Calculated properties

InGe₂SbS₅, two-dimensional crystal, biaxially strained in plane by +3.6%
functional: GLLB-SC
calculated minimum direct energy gap: 1.375 eV

ordered SnS₁.₈Se₀.₂, two-dimensional crystal, biaxially strained in plane by +2%
functional: DFT (PBE)
remark: doubtful
ionization potential: 6.46 eV

Pb₂TiSnO₆ [Fm3̄m]
functional: DFT (PBE)
remark: without LO-TO splitting
maximum zone-center phonon frequency (no LO-TO splitting): 764 cm⁻¹

TiV₂RuO₆ [R3], +0.5% equibiaxial strain in (0001)
functional: DFT (PBEsol)
magnetization M: 0.40 Bohr magnetons per atom

In₃AsSb₂ [I4̄m2], +1.5% equibiaxial strain in (001)
functional: DFT (PBEsol)
cell volume per atom: 32.9 A^3/atom

Mn2Ni4ZnGe [C2/m], +1.2% uniaxial strain along [001]
functional: DFT (PBEsol)
DOS within ~0.2 eV of E_F: 0.510 states/eV per atom
degree of spin polarisation around E_F: -3.63 %
largest on-site spin moment: 3.220 μ_B
strain-induced change in total energy: 0.625 meV/atom
uniaxial tensile stress (negative in compression): 1.382 GPa

MgAgAs-type LuNiSb, +1.2% equibiaxial strain in (111)
functional: DFT (PBEsol)
lattice constant a: 6.217 angstrom
density ρ: 9.829 g/cm³
mean NN distance: 2.660 angstrom
shortest center-to-vertex distance in the Ni coordination polyhedron: 2.656 angstrom
distance from nickel to the furthest atom in its first coordination sphere: 2.704 angstrom
out-of-plane strain normal to (111): -0.820 %
lab value: unstrained LuNiSb (F-43m): a = 6.219 Å (diffraction)

SrAl₂ZrO₆ [P4/mmm], pressurized to 4 GPa
functional: r2SCAN meta-GGA
hole effective mass m_h* harmonically averaged over directions: 0.801 m₀

TiMoS₂Se₂ [P3m1]
functional: PBE+D3(BJ)
cell volume per atom: 19.0 A^3/atom

Cd₂Sc₂AlGaO₈ [Pm]
functional: DFT (PBEsol)
hole effective mass m_h* harmonically averaged over directions: 4.308 m₀

InAlO₃ [R3c]
functional: DFT (PBEsol)
heat of formation: -2.38 eV atom⁻¹

PbZnO2 [P4mm]
functional: r2SCAN+rVV10
m_e*: 0.71 m₀

FeCoNi₂ [Pmm2], under uniaxial strain of +1% in the [001] direction, other dimensions fixed
functional: optB86b-vdW
magnetization M: 1.36 Bohr magnetons per atom

Zr₃Si₃N₈ [R3̄m]
functional: DFT (PBEsol)
cell volume per atom: 10.8 A^3/atom

GeTiO4 [P-3m1], +2.25% uniaxial strain along [11-20], other dimensions held
functional: rigid-ion Morse (force field)
strain-induced change in total energy: 4.990 meV/atom
uniaxial tensile stress (negative in compression): 3.177 GPa

zinc blende ZnS [F4̄3m], pressurized to 3 GPa
functional: PET-MAD-S 1.6 (machine-learned potential)
cell volume per atom: 18.9 A^3/atom
lab value: ZnS (F-43m) at ambient pressure: volume = 19.09 Å³/atom (diffraction)